Computed values

crystal; space group; system; theory; remark; highest Γ-point phonon frequency [cm^-1]; lab value
Os6AlSi; #123; -; r2SCAN meta-GGA; without LO-TO splitting; 299; -
AgIn5S4Se4; #111; -; PET-OMat-S (machine-learned potential); without LO-TO splitting; 301; -
hexagonal Co3N; -; +1.5% [0001] uniaxial strain; DFT (PBEsol); without LO-TO splitting; 586; -
TiNbCuAl3; R3m; -; PET-OMAD-S (machine-learned potential); without LO-TO splitting; 525; -
ordered In0.4Al0.6As0.6P0.4; #44; -; SevenNet-0 (machine-learned potential); without LO-TO splitting; 377; -
Cd4S2SeTe; R3m; +1.5% uniaxial strain along [1-100], other dimensions held; r2SCAN meta-GGA; without LO-TO splitting; 283; -
LuScIn2N4; #10; -; DFT (PBEsol); without LO-TO splitting; 592; -
CoSF; #156; constrained to the IrSF lattice; r2SCAN+rVV10; without LO-TO splitting; 423; -
Ag2BiGaSe4; #82; constrained to the Ag2InGaSe4 lattice; DFT (PBEsol); without LO-TO splitting; 250; -
PH2F3; Cmcm; -; rVV10; without LO-TO splitting; 2566; -
BeAgVO4; #82; -; PET-OMat-S (machine-learned potential); without LO-TO splitting; 853; -
InSiP; #160; -; DFT (PBEsol); without LO-TO splitting; 461; -
Cd2Fe3Si; R-3m; +1.6% biaxial strain in the (0001) plane; HSE06 hybrid DFT; without LO-TO splitting; 393; -
InGa2P3; #119; external pressure of 8 GPa; r2SCAN meta-GGA; without LO-TO splitting; 400; -
AuPt2Zn; I-4m2; -3% biaxial strain in the (001) plane; MACE-MPA-0 (machine-learned potential); without LO-TO splitting; 158; -
ordered Sc0.75In0.25N; #47; -; r2SCAN meta-GGA; without LO-TO splitting; 607; -
RbNbS3; #38; -; DFT (PBEsol); without LO-TO splitting; 402; -
TaPt6Al; #123; -; PET-OMat-S (machine-learned potential); without LO-TO splitting; 230; -
WNi4Al3; #139; -; r2SCAN meta-GGA; without LO-TO splitting; 375; -
LaCuSi; P63/mmc; -3% uniaxial strain along [11-20]; r2SCAN meta-GGA; without LO-TO splitting; 303; -
alpha-cristobalite SiO2; -; +2% biaxial strain parallel to (110); DFT (PBEsol); without LO-TO splitting; 1189; unstrained SiO2 (P41212): highest zone-centre phonon = 1196 cm⁻¹ (powder, infrared spectroscopy)
Pb6HgS6Se; #160; -; HSE06 hybrid DFT; without LO-TO splitting; 252; -
ZrNiCuSi2; #119; -; DFT (PBEsol); without LO-TO splitting; 514; -
Cd3Pt4Zn; I4/mmm; -; DFT (PBEsol); without LO-TO splitting; 194; -
CdSn2I6; C2/m; +1% uniaxial strain along [100]; rVV10; without LO-TO splitting; 132; -
Ga2AlAsSb2; #44; -; PET-OMat-S (machine-learned potential); without LO-TO splitting; 311; -
SrAlF6; #225; ε_biax = +3.6% in the (001) plane, all other strains zero; PET-MAD-S 1.6 (machine-learned potential); without LO-TO splitting; 589; -
Nb2O5; #12; +0.8% [100] uniaxial strain; SOGGA11; "doubtful: it relaxed to a cell whose proportions differ from the given one's by over 8%; without LO-TO splitting"; 942; unstrained Nb2O5 (N, C2/m): highest zone-centre phonon = 995 cm⁻¹ (298 K)
Zn2CdGe3As6; #5; -; DFT (PBEsol); without LO-TO splitting; 271; -
BaSi2; #191; -0.5% [11-20] uniaxial strain; DFT-LDA; without LO-TO splitting; 441; BaSi2 (orthorhombic, Pnma): highest zone-centre phonon = 486 cm⁻¹ (film, Raman microscopy)
ordered Rb0.5K0.5CdP; #164; -; PET-OMAD-S (machine-learned potential); without LO-TO splitting; 270; -
AgPdH3; #194; constrained to the KPdH3 lattice; r2SCAN meta-GGA; without LO-TO splitting; 1417; -